First-principles data

r2SCAN gives a phosphorus-for-selenium substitution (site 3 of 3) in trigonal ordered ZnS₀.₅Se₀.₅ (space group P3m1) (11.1% P-doped) a unit-cell parameter a of 3.885 Å, a cell length c of 19.23 Å, an avg. dopant–NN distance (4 neighbors) of 2.306 Å and a volume change per atom of -0.879 %.
PBEsol predicts that monoclinic ordered Sn₀.₂Ge₀.₈Te (space group Cm) has a unit-cell parameter a of 7.419 Å, a cell length b of 4.206 Å, a cell length c of 17.43 Å, a density of 6.449 g cm⁻³, a nearest-neighbor distance averaged over all atoms of 2.859 Å and a conventional unit-cell parameter β of 97.43 deg.
PBEsol gives a sheet of InGaSSe a unit-cell parameter a of 3.792 Å and a height difference Δz between the highest and lowest atoms of 4.991 Å.
rev-vdW-DF2 gives rhombohedral NiBrI (space group R3m) a unit-cell parameter a of 3.797 Å and a cell length c of 18.35 Å.
PBEsol predicts that a bismuth-for-hafnium substitution (5-fold site) in tetragonal Hf₄N₃ (space group I4/mmm) (25% Bi-doped) has a unit-cell parameter a of 4.715 Å, a cell length c of 8.987 Å, an avg. dopant–NN distance (5 neighbors) of 2.506 Å and a volume change per atom of 10.36 %.
LDA gives rhombohedral HgRh₂Li₄Si (space group R3m) a unit-cell parameter a of 4.163 Å and a cell length c of 20.84 Å.
PBEsol gives monoclinic HfSe₂ (space group P2₁/c) a unit-cell parameter a of 6.242 Å, a cell length b of 6.647 Å, a cell length c of 6.525 Å, a density of 8.335 g cm⁻³, a nearest-neighbor distance averaged over all atoms of 2.645 Å and a conventional unit-cell parameter β of 97.98 deg. In experiments on HfSe2 (P-3m1), the density is 7.46 g/cm³.
PBEsol gives a vanadium-for-niobium substitution in rock-salt NbC (space group Fm3̄m) (1 in every 16 substituted) a unit-cell parameter a of 4.432 Å, an avg. dopant–NN distance (6 neighbors) of 2.174 Å and a volume change per atom of -1.082 %.
r2SCAN predicts that monoclinic ordered In₀.₂₅Ga₀.₂₅Al₀.₅P (space group Pm) has a unit-cell parameter a of 6.463 Å, a cell length b of 3.924 Å, a cell length c of 13.63 Å, a density of 3.481 g cm⁻³, a nearest-neighbor distance averaged over all atoms of 2.382 Å and a conventional unit-cell parameter β of 90.00 deg.
PBEsol predicts that face-centered cubic Pd has a unit-cell parameter a of 3.882 Å. As measured, it has a = 3.89 Å (fcc).
PBE gives trigonal HgCd₅S₂Se₄ (space group P3m1) a unit-cell parameter a of 4.332 Å and a cell length c of 21.21 Å.
PBEsol gives a (010)-oriented film of RuWO₄ (approximately 14 Å in thickness, {110}-oriented with respect to the parent tetragonal axes) a unit-cell parameter a of 2.774 Å, a cell length b of 6.764 Å, a nearest-neighbor distance averaged over all atoms of 1.943 Å and a height difference Δz between the highest and lowest atoms of 12.99 Å.
PBEsol gives a titanium-for-rhenium substitution in tetragonal AlRe₂ (space group I4/mmm) (1 in every 18 substituted) a unit-cell parameter a of 3.009 Å, a cell length c of 9.404 Å, an avg. dopant–NN distance (14 neighbors) of 2.825 Å and a volume change per atom of 0.628 %.
LDA gives monoclinic ordered BaI₀.₂₅Cl₁.₇₅ (space group Pm) a unit-cell parameter a of 7.872 Å, a cell length b of 4.630 Å and a cell length c of 9.286 Å.
PBE predicts that a 2D sheet of TiSe₂ has a unit-cell parameter a of 3.540 Å and a height difference Δz between the highest and lowest atoms of 3.099 Å.
r2SCAN gives hexagonal WZrN₂ (space group P6̄) a unit-cell parameter a of 5.273 Å and a cell length c of 5.862 Å.
LDA predicts that Ta substituting for Mo (site 4 of 4) in Mo4IrPt3 (space group Pmm2) (25% Ta) has a unit-cell parameter a of 2.737 Å, a cell length b of 4.452 Å, a cell length c of 9.761 Å, an avg. dopant–NN distance (12 neighbors) of 2.769 Å and a volume change per atom of 1.757 %.
PBEsol gives trigonal AlGa₂P₂As (space group P3m1) a unit-cell parameter a of 3.903 Å, a cell length c of 9.568 Å, a density of 3.990 g cm⁻³, a nearest-neighbor distance averaged over all atoms of 2.371 Å and a shortest interatomic distance of 2.350 Å.
PBEsol predicts that orthorhombic Zn₂MgO₃ (space group Cmc2₁) has a unit-cell parameter a of 9.739 Å, a cell length b of 5.623 Å and a cell length c of 5.196 Å.
PBEsol predicts that rhombohedral ordered Hg₀.₈Zn₀.₂Se (space group R3m) has a unit-cell parameter a of 4.269 Å and a cell length c of 52.55 Å.
PBE predicts that a molybdenum-for-tungsten substitution in orthorhombic WO₃ (space group Cmcm) (1 in every 8 substituted) (remark: doubtful: the cells may differ in a second way, such as a distortion that only some of them made, so their differences needn't come from the stated change) has a unit-cell parameter a of 5.508 Å, a cell length b of 5.516 Å, a cell length c of 7.563 Å, an avg. dopant–NN distance (6 neighbors) of 1.937 Å and a volume change per atom of -0.116 %.
LDA predicts that monoclinic H₂FeSO₅ (space group C2/c) has a unit-cell parameter a of 6.662 Å, a cell length b of 7.755 Å and a cell length c of 7.332 Å. As measured, H2FeSO5 (C2/c) has a = 7.04, b = 7.576, c = 7.745 Å (single crystal, 113 K, single-crystal XRD, on the paper's own axes).
PBE+D3(BJ) gives a rhenium-for-molybdenum substitution (site 2 of 2) in hexagonal ordered W₀.₂₅Mo₀.₇₅S₂ (space group P6̄m2) (16.7% Re-doped) a unit-cell parameter a of 3.150 Å, a cell length c of 24.07 Å, an avg. dopant–NN distance (6 neighbors) of 2.393 Å and a volume change per atom of -0.343 %.
PBEsol gives orthorhombic ordered Ga₀.₅Al₀.₅As₀.₅Sb₀.₅ (space group Pmm2) a unit-cell parameter a of 4.177 Å, a cell length b of 4.178 Å, a cell length c of 5.912 Å, a density of 4.722 g cm⁻³, a nearest-neighbor distance averaged over all atoms of 2.526 Å and an avg. distance from Ga to its 4 NNs of 2.558 Å.